## Be2SrPAs in I4mm, no. 107
SevenNet-0 (machine-learned potential) results
remark: without LO-TO splitting
highest-frequency Γ mode without LO–TO splitting: 512 cm-1

## ZnCdRb2Sb2 in P-6m2, no. 187
GGA-PBEsol results
remark: without LO-TO splitting
highest-frequency Γ mode without LO–TO splitting: 184 cm-1

## Zn3Cd2BeTe6 in P3m1, no. 156
PET-OMat-S (machine-learned potential) results
remark: without LO-TO splitting
highest-frequency Γ mode without LO–TO splitting: 456 cm-1

## Zn4Hg2S5Se in R3m, no. 160
HSE results
remark: without LO-TO splitting
highest-frequency Γ mode without LO–TO splitting: 334 cm-1

## Pb5Se4Te in C2/m, no. 12, +1.5% uniaxial strain along [001], other dimensions held
HSE results
remark: without LO-TO splitting
highest-frequency Γ mode without LO–TO splitting: 132 cm-1

## Mg2C3 in C2/m, no. 12, -1.5% biaxial strain in the (100) plane
HSE results
remark: without LO-TO splitting
highest-frequency Γ mode without LO–TO splitting: 1748 cm-1

## Al2CaSrSi2O8F2 in C2, no. 5
r²SCAN results
remark: without LO-TO splitting
highest-frequency Γ mode without LO–TO splitting: 961 cm-1

## ZnPd2Cu in Fm-3m, +1.6% biaxial strain in the (110) plane, other dimensions held
r²SCAN results
remark: without LO-TO splitting
highest-frequency Γ mode without LO–TO splitting: 202 cm-1

## Mg4Na2Cs2SbAs3 in I4mm, no. 107, -3.6% biaxial strain in the (001) plane, other dimensions held
GGA-PBEsol results
remark: without LO-TO splitting
highest-frequency Γ mode without LO–TO splitting: 355 cm-1

## Mg2Sr2SiGe in P4mm, no. 99, -2.25% uniaxial strain along [110], other dimensions held
r²SCAN results
remark: without LO-TO splitting
highest-frequency Γ mode without LO–TO splitting: 303 cm-1

## GaAs, +3.6% uniaxial strain along [111], other dimensions held
r²SCAN results
remark: without LO-TO splitting
highest-frequency Γ mode without LO–TO splitting: 258 cm-1
experiment: unstrained GaAs (F-43m): highest zone-centre phonon = 268.2 cm⁻¹ (far-infrared ellipsometry)

## ZnBaOPo in P6_3mc, no. 186
GGA-PBEsol results
remark: without LO-TO splitting
highest-frequency Γ mode without LO–TO splitting: 554 cm-1

## NiRu2W in I4/mmm, no. 139
HISS results
remark: doubtful: it relaxed to a cell whose proportions differ from the given one's by over 8%; without LO-TO splitting
highest-frequency Γ mode without LO–TO splitting: 251 cm-1

## cubic inverse perovskite Sr3GeO
SOGGA results
remark: without LO-TO splitting
highest-frequency Γ mode without LO–TO splitting: 283 cm-1

## Ti2VSi3 in Amm2
r²SCAN results
remark: without LO-TO splitting
highest-frequency Γ mode without LO–TO splitting: 416 cm-1

## In4NAs2Bi in R3m, no. 160, on the lattice of In4NAs2Sb
GGA-PBEsol results
remark: without LO-TO splitting
highest-frequency Γ mode without LO–TO splitting: 511 cm-1

## AuLaO2 in R-3m, no. 166, +0.5% biaxial strain in the (0001) plane
BLYP results
remark: without LO-TO splitting
highest-frequency Γ mode without LO–TO splitting: 571 cm-1

## Zn2ScSbO6 in R3, no. 146, +3.6% uniaxial strain along [0001]
GGA-PBEsol results
remark: without LO-TO splitting
highest-frequency Γ mode without LO–TO splitting: 682 cm-1

## GaPbCsCl6 in P312, no. 149, on the lattice of CsPbInCl6
r²SCAN results
remark: without LO-TO splitting
highest-frequency Γ mode without LO–TO splitting: 266 cm-1

## KIrSe2 in P-3m1
GGA-PBEsol results
remark: without LO-TO splitting
highest-frequency Γ mode without LO–TO splitting: 222 cm-1

## Nb2Ta2CN in P3m1, no. 156, +2% biaxial strain in the (0001) plane, other dimensions held
r²SCAN results
remark: without LO-TO splitting
highest-frequency Γ mode without LO–TO splitting: 602 cm-1

## Cd4SnSe5 in I-4, no. 82
GGA-PBEsol results
remark: without LO-TO splitting
highest-frequency Γ mode without LO–TO splitting: 182 cm-1

## LaAuCuGa in R3m
GGA-PBEsol results
remark: without LO-TO splitting
highest-frequency Γ mode without LO–TO splitting: 189 cm-1

## Ba2RuRhGe2 in P-4m2, -0.5% uniaxial strain along [100]
GGA-PBEsol results
remark: without LO-TO splitting
highest-frequency Γ mode without LO–TO splitting: 260 cm-1